DFT results

* Cu2I4BrCl [Pm]: DSH theoretical smallest valence-to-conduction band gap at the same k-point 2.155 eV
* Ru3AgCu4 [P2/m, no. 10]: GGA-PBEsol V/N 12.9 A^3/atom
* Ru6Al5P [Immm]: HSEsol N(E) within ~0.4 eV of EF 0.417 states/eV per atom
* Sc2IrNi2Pt [C2/c, no. 15]: HISS V/N 15.0 A^3/atom
* C7H10O5 [P1, no. 1]: BEEF-vdW V/N 9.1 A^3/atom; vs experimental value: volume = 8.71 Å³/atom (100 K, diffraction)
* Bi8Te3 [R-3m, no. 166]: HSE06+D3(BJ) theoretical E_gap 0.00 eV
* NaOsOBr4 [C2/m, no. 12]: rev-vdW-DF2 (remark: doubtful: the average over energy may be far from the value at the Fermi level itself, and can even change the other way) N(E) within ~0.2 eV of EF 0.863 states/eV per atom
* HfGeO4 [Cm]: LAK V/N 12.9 A^3/atom; vs experimental value: HfGeO4 (I41/a): volume = 10.34 Å³/atom (diffraction)
* Sr2Ti2Sb2OF2 [I4/mmm, no. 139], (001) plane strained biaxially by +2%, remaining dimensions unchanged: BLYP theoretical E_gap 0.00 eV
* FePd3B4 [Pmm2, no. 25], spin spiral, turn angle 120°: GGA-PBEsol (remark: doubtful) ΔE vs. the FM-start solution -2.634 meV per Fe atom
* Cs2CrClBr5 [I4mm], spins ferromagnetic: GGA-PBEsol N(E) within ~0.4 eV of EF 0.908 states/eV per atom, spin polarization near the Fermi level 49.04 %, highest spin moment of any atom 2.193 μ_B
* CsRbNaAs [P63mc], at 2 GPa: HSE06 hybrid DFT V/N 34.4 A^3/atom
* Hf3V2C3N2 [I4/mmm]: GGA-PBEsol formation energy from the elements -1.10 eV atom⁻¹
* InTaO4 [Cmcm, no. 63], -1.6% (001) biaxial strain: optB88-vdW theoretical smallest valence-to-conduction band gap at the same k-point 3.034 eV
* Fe2Pt3Co2 [C2/m, no. 12]: HSE06 hybrid DFT (remark: doubtful: the cell isn't fully relaxed) magnetic moment per atom 1.73 μ_B/atom
* UNI [P4/nmm]: MS-B86bl (remark: doubtful) N(E) within ~0.2 eV of EF 1.035 states/eV per atom, spin polarization near the Fermi level 100 %